Crystal; Symmetry; Functional; Remark; net magnetization [μ_B/atom]; experiment
SrLaRu4As4; Cmmm; DFT (r2SCAN); -; 0.00; -
KPF6; Fm-3m; DFT-PBE; -; 0.00; -
NiMn2Cr2Se6; P-3m1; r2SCAN+rVV10; the magnetic order is undecided; 1.27; -
AcFeO3; Pm-3m; r2SCAN+U; -; 0.00; -
NaYbS2; R-3m; DFT (r2SCAN); -; 0.00; saturation moment per atom = 0.4 μB (in a saturating field, in the basal plane, high-field magnetization)
Th2PaTc2; R-3; DFT (r2SCAN); -; 0.00; -
Ni3GaAl2; P4/mmm; DFT (r2SCAN); -; 0.00; -
CsLaS2; R-3m; HSEsol; -; 0.00; -
K3CrTe3; P63/mcm; DFT (r2SCAN); the magnetic order is undecided; 0.43; -
CaRu2GeSi; P4/nmm; DFT (r2SCAN); -; 0.00; -
Lu2NiIrO6 double perovskite; -; r2SCAN+U; -; 0.10; -
Na2Mn5I12; P2/m; r2SCAN+U; the magnetic order is undecided; 0.00; -
SrMgAsF; P4/nmm; DFT (r2SCAN); -; 0.00; -
KFeGeO4; P63; DFT (r2SCAN); -; 0.00; -
SrMg5P4; P-3m1; LAK; -; 0.00; -
RbCrS2; R-3m; DFT (r2SCAN); the magnetic order is undecided; 0.75; -
LiCaWF8; I-4; r2SCAN+U; the magnetic order is undecided; 0.09; -
Ti3PbBi2; P-6m2; DFT (r2SCAN); -; 0.00; -
LiFe2VS4; Fmm2; r2SCAN+rVV10; -; 0.00; -
LiAuGeO4; C2/c; DFT (r2SCAN); -; 0.00; -
LiOH; P4/nmm; optB86b-vdW; -; 0.00; -
NaLiC2O4; P1; hybrid DFT (HSE06); -; 0.00; -
CsBiF4; P-3m1; hybrid DFT (HSE06); -; 0.00; -
Na6Sb7S13; R-3; r2SCAN+rVV10; -; 0.00; -
NbI2Cl2; Immm; r2SCAN+rVV10; -; 0.00; -
LaPO4; P6222; DFT-PBE; -; 0.00; -
LiMn6ZnC2; Imm2; DFT (r2SCAN); -; 0.00; -
Ba2Ag2FeO2Se2; I4/mmm; DFT (r2SCAN); -; 0.00; -
CsSnBi; Imm2; PBE0; -; 0.00; -
LaNiB; P213; DFT-PBE; -; 0.00; -
BeF2; I4/mcm; hybrid DFT (HSE06); -; 0.00; -
Lu5YO9; Cm; DFT (r2SCAN); -; 0.00; -